We ran r²SCAN+rVV10 on WTiO$_{5}$ in P$\bar{1}$ and found that its average volume per atom is 11 Å³/atom.
We ran r²SCAN+rVV10 on Y2MgZrTe6 in Fdd2 (no spin) and found that its heat of formation is -1.3 eV atom⁻¹.
When HgCuPCl in C2/m is calculated with r²SCAN+rVV10, the average volume per atom is 23 Å³/atom.
When GaBiO$_{3}$ in Pc is calculated with r²SCAN, the average volume per atom is 13 Å³/atom.
We ran r²SCAN+rVV10 on RhNbF8 in P-1 and found that its average volume per atom is 12 Å³/atom.
We ran GGA-PBEsol on Al$_{5}$Be$_{11}$Co$_{10}$ in P4/mmm and found that its rigidity modulus is 127 GPa and its modulus of elasticity is 309 GPa.
When Bi$_{9}$Co$_{2}$La$_{9}$ in I4/mmm is calculated with GGA-PBEsol, the bulk modulus B$_{0}$ is 56 GPa.
When Mg4Mn3Ga3 in P63/mmc is calculated with r²SCAN, the total magnetic moment per atom is 0.0 μ_B/atom.
We ran r²SCAN on AlPt$_{3}$O$_{2}$ in P$\bar{3}$m1 and found that its heat of formation is -1.4 eV atom⁻¹.
We ran r²SCAN on Ba2Ge in P-62m and found that its average volume per atom is 39 Å³/atom. Measurements on Ba2Ge (Pnma) find a volume of 38.42 Å³/atom (diffraction).
When CdGa6GeAs8 in Imm2 is calculated with r²SCAN, the average volume per atom is 23 Å³/atom.
When CuMn$_{3}$Po$_{4}$ in P4/nmm is calculated with r²SCAN, the total magnetic moment per atom is 0.0 μ_B/atom.
We ran BEEF-vdW against the same mixture relaxed again on Nb$_{6}$Si in C2/m (compare: mixture) and found that its reaction energy for formation from competing phases with the BEEF-vdW functional is 9 meV per atom.
We ran the RPA on a reaction (on r²SCAN's orbitals, with some energies from r²SCAN) on Sc$_{2}$GeTe in R$\bar{3}$m (reaction: uptake_H2) (remark: with the correction of another form of a product) and found that its −ΔE$_{RPA}$ for H$_{2}$ uptake is 0.42 eV per molecule.
We ran r²SCAN on Sn2B2O7 in C2/m and found that its clamped-ion permittivity ε$_{∞}$ computed with the r2SCAN functional is 3.78.
We ran r²SCAN+U+rVV10 on MnGeTeO6 in P312 and found that its maximum atomic magnetic moment μ$_{max}$ is 4.32 μB, its magnetization is 0.00 T and its magnetic energy difference ΔE = E$_{other}$ − E$_{FM}$ (lowest-energy other order) is -11 meV per magnetic atom.